TaW2Mo2C5 (P3m1, no. 156), sheared by +1.5% between the [0001] and [1-100] axes
functional: GGA-PBEsol
density of states within about 0.4 eV of the Fermi level: 0.290 states/eV per atom
energy relative to the unstrained cell: 1.841 meV/atom
shear stress: 3.769 GPa

TiTa (P-6m2, no. 187)
functional: rev-vdW-DF2
formation energy: 0.2 eV/atom

FeSi-type RuSi (P213)
functional: GW (G0W0 from PBE)
remark: doubtful: the step to a band edge, which was taken from another method's bands, may not hold here
computed smallest direct gap: 0.405 eV
observed: band gap 0.26 eV (electrical transport)

TiTaAl6 (Cmmm, no. 65), (010) in-plane biaxial strain of -1.5%
functional: r2SCAN meta-GGA
volume: 15 Å³/atom

HfSiO4 (Ima2), -1% uniaxial strain along [100]
functional: HSE06@PBE
computed band gap: 6.1 eV
observed: unstrained HfSiO4 (amorphous): band gap 6.0 eV

Ba2CaCl6 (I4/mmm, no. 139)
functional: PET-MAD-S 1.6 (machine-learned potential)
volume: 30 Å³/atom

KCo2SbAs (I4mm, no. 107), ε = -2.25% along [001], all other strain components zero
functional: GGA-PBEsol
density of states within about 0.2 eV of the Fermi level: 0.437 states/eV per atom
energy relative to the unstrained cell: 1.834 meV/atom
uniaxial stress, positive in tension: -1.173 GPa

CaCu5-type YNi5, (0001) in-plane biaxial strain of +1%
functional: WC
density of states within about 0.2 eV of the Fermi level: 1.050 states/eV per atom
spin polarisation near the Fermi level: -19.97 %
largest spin moment on one atom: 0.342 μB

ordered NiGe0.25Si0.75 (R3, no. 146)
functional: MACE-MPA-0 (machine-learned potential)
bulk modulus: 174 GPa

Ga3SbAs2 (P3m1, no. 156)
functional: PET-MAD-S 1.6 (machine-learned potential)
bulk modulus: 58 GPa

SiIn (I-4m2)
functional: PET-MAD-S 1.6 (machine-learned potential)
formation energy: 0.4 eV/atom

In2AlN3 (P3m1, no. 156)
functional: PET-OMAD-S (machine-learned potential)
volume: 14 Å³/atom

NbRu (P4/mmm), at 15 GPa
functional: GGA-PBE
mean Fermi velocity: 4.939 10⁵ m/s

cubic zinc telluride, under biaxial strain of -1.5% in the (001) plane, other dimensions fixed
functional: Stillinger-Weber (force field)
energy relative to the unstrained cell: 4.633 meV/atom
mean in-plane stress, positive in tension: -1.815 GPa

ScCoO3 (P4mm, no. 99), at 3 GPa
functional: GGA-PBEsol
computed band gap: 0.0 eV

In6P5As (C222, no. 21)
functional: r2SCAN meta-GGA
volume: 26 Å³/atom

Na2GeO2 (P212121)
functional: GGA-PBEsol
remark: without LO-TO splitting
highest zone-center phonon: 672 cm-1

LaMnCo (Imma), -1.5% biaxial strain in the (001) plane
functional: GGA-PBE
lattice constant a: 5.319 Å
lattice constant b: 5.352 Å
lattice constant c: 7.228 Å
density: 8.160 g/cm³
mean distance to the nearest neighbour: 2.733 Å
shortest distance from La to its first shell of neighbours: 2.974 Å

Hf2Au (I4/mmm, no. 139), ε_[100] = -1.5%, uniaxial
functional: revTPSS
density of states within about 0.2 eV of the Fermi level: 0.349 states/eV per atom
mean Fermi velocity: 5.153 10⁵ m/s
energy relative to the unstrained cell: 2.021 meV/atom
uniaxial stress, positive in tension: -2.308 GPa

GeSb2Se2Te2, sheet
functional: HSE06@PBE
remark: doubtful: the step to a band edge, which was taken from another method's bands, may not hold here
electron affinity: 4.7 eV

InGa2AsSb2 (P3m1, no. 156), sheared by +0.75% between the [0001] and [1-100] axes
functional: DFT-LDA
density of states within about 0.2 eV of the Fermi level: 0.077 states/eV per atom
energy relative to the unstrained cell: 0.132 meV/atom
shear stress: 0.201 GPa

GeBi2Te4, two-dimensional structure
functional: DFT-LDA
ionization potential: 5.3 eV

niobium phosphide (I4_1md, no. 109)
functional: GGA-PBEsol
lattice constant a: 3.319 Å
lattice constant c: 11.28 Å
density: 6.618 g/cm³
mean distance to the nearest neighbour: 2.518 Å
shortest distance from P to its first shell of neighbours: 2.518 Å
longest distance from P to its first shell of neighbours: 2.524 Å
observed: a = 3.331, c = 11.365 Å, density 6.5 g/cm³ (tetragonal, 298 K)

rock salt tin selenide (Fm-3m, no. 225)
functional: r2SCAN+SOC
bulk modulus: 53 GPa
observed: SnSe (GeS-type orthorhombic (Phase I), Pnma): bulk modulus 39.8 GPa (powder, 300 K, EOS fit to synchrotron XRD P-V data)